Task: estimate the DFT-r2SCAN result for BeO in P63/m (at a pressure of 1.5 GPa).
Answer: calculated E_g (direct) 7.154 eV
Measurements on BeO (P63mc) at ambient pressure find a band gap of 10.5 eV.

Q: What does PET-OMat-S (machine-learned potential) give for Zn6Se5S in P31m?
A: The v_t (polycrystal) is 2.362 km s⁻¹ and the Debye temperature derived from elastic moduli is 275.8 K.

Task: estimate the DFT-r2SCAN result for CaHN in Pnma.
Answer: volume 11.3 A^3/atom

Q: What does rev-vdW-DF2 give for K6OPo2 in P-3m1?
A: The reciprocal of the direction-averaged inverse hole effective mass is 0.722 m₀.

Task: estimate the optB86b-vdW result for Bi2STeSe in P2/m (remark: doubtful: it includes the strain energy of another functional's geometry).
Answer: formation enthalpy -0.39 eV per atom

Task: estimate the MS-PBEl result for TiGeO4 in I-4m2.
Answer: formation enthalpy -2.28 eV per atom

Task: estimate the DFT-PBEsol result for RbAg2F3 in Immm.
Answer: crystal density 5.829 g cm⁻³, average nearest-neighbor distance 2.407 Å, a-axis length 3.444 Å, unit-cell parameter b 4.714 Å, cell parameter along the c axis 12.57 Å and mean bond length between the Ag site and its 5 nearest neighbours 2.385 Å

Q: What does optPBE-vdW give for GaAlB2Sb4 in Pmm2 (+2% (001) biaxial strain) (remark: without LO-TO splitting)?
A: The highest optical phonon frequency at Γ is 478 1/cm.

Task: estimate the DFT (LDA) result for orthorhombic SnS in Pnma (+1.5% (001) biaxial strain).
Answer: lowest zone-center optical phonon frequency (negative if imaginary) 40.09 1/cm

Task: estimate the DFT-HSE06 result for NbO in Pm-3m.
Answer: volume 12.3 A^3/atom
In the lab, it shows a volume of 12.44 Å³/atom (diffraction).

Q: What does DFT-HSE06 give for La3CoSn in Pm-3m (-0.8% (111) biaxial strain) (remark: without LO-TO splitting)?
A: The highest optical phonon frequency at Γ is 129 1/cm.

Task: estimate the HSE12s result for NbMn4In in F-43m.
Answer: volume 18.8 A^3/atom

Q: What does OFR2 give for Ba5SSe4 in Immm?
A: The formation enthalpy is -2.23 eV per atom.

Task: estimate the SCAN+rVV10 result for Sc3PdC in I4/mcm (remark: doubtful: it includes the strain energy of another functional's geometry).
Answer: formation enthalpy -0.74 eV per atom

Q: What does rMS-RPBEl give for La2PAs in R-3m?
A: The formation enthalpy is -1.63 eV per atom.

Q: What does PET-OMat-S (machine-learned potential) give for Al7PAs5Sb in R3m?
A: The lowest zone-center optical phonon frequency (negative if imaginary) is 36.33 1/cm, the lattice thermal conductivity at 300 K, averaged over x, y and z is 27.86 W/mK, the lattice thermal conductivity perpendicular to the c axis at 300 K is 33.49 W/mK, the κ_L along the c axis at 300 K is 16.60 W/mK and the average lattice thermal conductivity of the isotopically pure crystal at 300 K is 28.00 W/mK.

Q: What does PET-OMat-S (machine-learned potential) give for HfNiSn in P63/mmc?
A: The formation enthalpy is -0.42 eV per atom.

Task: estimate the DFT-HSE06 result for SrLaSbS in R3m.
Answer: calculated E_g (direct) 1.159 eV

Q: What does DFT-PBEsol give for InAl2As2Sb in Imm2?
A: The volume is 26.4 A^3/atom.

Q: What does r²SCAN+D3(BJ) give for Hf3Te2 in I4/mmm (-0.75% biaxial strain in the (001) plane)?
A: The N(E) within ~0.2 eV of E_F is 0.405 states/eV per atom, the strain energy per atom is 2.147 meV/atom and the direction-averaged in-plane stress σ_ip (positive for tension) is -1.759 GPa.

Task: estimate the DFT-HSE06 result for TiIr2Ga in I4/mmm.
Answer: formation enthalpy -1.01 eV per atom

Task: estimate the SOGGA result for AgAlS2 in P3m1 (-0.8% (11-20) biaxial strain).
Answer: calculated VBM–CBM gap 1.69 eV
Experiment gives unstrained AgAlS2 (I-42d) a band gap of 3.13 eV (single crystal, room-temperature gap).

Task: estimate the PET-OMat-S (machine-learned potential) result for Fe6InSi in P4/mmm.
Answer: Hill-averaged shear modulus G_H 49.41 GPa, isotropic Young's modulus in the Voigt–Reuss–Hill (VRH) scheme 131.7 GPa, second-order elastic constant C11 234.9 GPa, second-order elastic constant C12 42.63 GPa, second-order elastic constant C13 125.6 GPa and second-order elastic constant C33 134.0 GPa

Task: estimate the DFT-HSE06 result for TaIrCo4 in F-43m (remark: doubtful: the run may have ended in a false, metastable or unconverged electronic or spin state).
Answer: lowest zone-center optical phonon frequency (negative if imaginary) -281.5 1/cm